First-principles data

Within PET-OMat-S (machine-learned potential), rhombohedral Hf3Si3N8 (space group R3) is found to have a volume of 11.8 Å³ per atom.
monoclinic ordered Mg0.5Zn0.5O (space group Cm) was studied in SevenNet-0 (machine-learned potential), where its volume equals 12.3 Å³ per atom.
Within RPBE, hexagonal Mn2NAs (space group P-6m2) (remark: doubtful) is found to have a volume of 11.3 Å³ per atom.
Ag3SnP7 (space group P21/m) was studied in PET-MAD-S 1.6 (machine-learned potential), where its volume equals 20.2 Å³ per atom. Measurements on it find a volume of 19.82 Å³/atom (diffraction).
Within PBE+D3, Sb6S2Se3Te4 (space group Cm) is found to have a volume of 29.3 Å³ per atom.
tetragonal GaRbF4 (space group I-4m2) was studied in revPBE, where its volume equals 20.8 Å³ per atom.
monoclinic TiZrHf2O8 (space group Cm) ((010) plane strained biaxially by -3%) was studied in SevenNet-0 (machine-learned potential), where its volume equals 13.3 Å³ per atom.
orthorhombic ordered FeSe0.5Te0.5 (space group Pmmn) (uniaxial strain ε = -1.6% along [001]) was studied in SevenNet-0 (machine-learned potential) (remark: doubtful: it relaxed to a cell whose proportions differ from the given one's by over 8%), where its volume equals 16.7 Å³ per atom.
Within GGA-PBE, orthorhombic NbZr2TiSi4 (space group Pmm2) is found to have a volume of 16.7 Å³ per atom.
orthorhombic NiCoSi2 (space group Pmn21) ((100) plane strained biaxially by +2%) was studied in GGA-PBE, where its volume equals 12.0 Å³ per atom.
Within GGA-PBEsol, monoclinic ordered Sc0.8Al0.2N (space group C2/m) is found to have a volume of 10.6 Å³ per atom.
Within MACE-MPA-0+D3(BJ) (machine-learned potential), LiScO2 (space group P41212) is found to have a volume of 12.8 Å³ per atom.
Within GGA-PBEsol, HfMo3N4 (space group P-3m1) is found to have a volume of 10.2 Å³ per atom.
Within r²SCAN+rVV10, trigonal Re2Ta2SeTe7 (space group P3m1) is found to have a volume of 25.9 Å³ per atom.
tetragonal ZrHfBa2O6 (space group P4/mmm) ((110) plane strained biaxially by -2.4%) was studied in GGA-PBEsol, where its volume equals 14.0 Å³ per atom.
Within GGA-PBE, rhombohedral GeSi6 (space group R3m) is found to have a volume of 20.8 Å³ per atom.